First-principles data

The (0 1 4) facet of LaNbN2 (Pnma) was studied in r2SCAN, where its workfunction equals 3.09 eV.

LiAlSe2 (I-42d) was studied in G0W0 with spin-orbit coupling, where its calculated VBM–CBM gap equals 4.78 eV. As measured, LiAlSe2 (Pna21) has a band gap of 3.6 eV (powder, optical band gap).

Fe3Zn2 (I4/mmm) was studied in r2SCAN, where its Wulff-shape surface energy Σγ_hkl A_hkl/ΣA_hkl equals 1.50 J/m^2, its area fraction of the dominant facet family in the Wulff shape equals 33 %, its Wulff shape flatness equals 1.407, its elongation of the equilibrium crystal habit equals 1, its Wulff crystal sphericity equals 0.90 and its nanoparticle formation energy (size 5 nm) equals 0.198 eV/atom.

Within r2SCAN, LaGaAl3 (I4mm) is found to have a root-mean-square band velocity at EF of 6.61 10⁵ m/s, a plasma energy along the a direction of 4.74 eV, a plasma frequency along the b axis of 4.74 eV and a plasma frequency along the c axis of 5.68 eV.

Ti3Nb2B6 (Cmmm) was studied in r2SCAN, where its magnetization M equals 0.00 μB per atom.

UMn6Ge6 (P6/mmm) was studied in r2SCAN, where its formation enthalpy equals -0.19 eV/atom.

The (10-17) surface of La4ZrN4 (R-3m) was studied in r2SCAN, where its workfunction equals 2.46 eV.

HfZrN2 (P4/mmm) was studied in r2SCAN, where its formation enthalpy equals -1.91 eV/atom.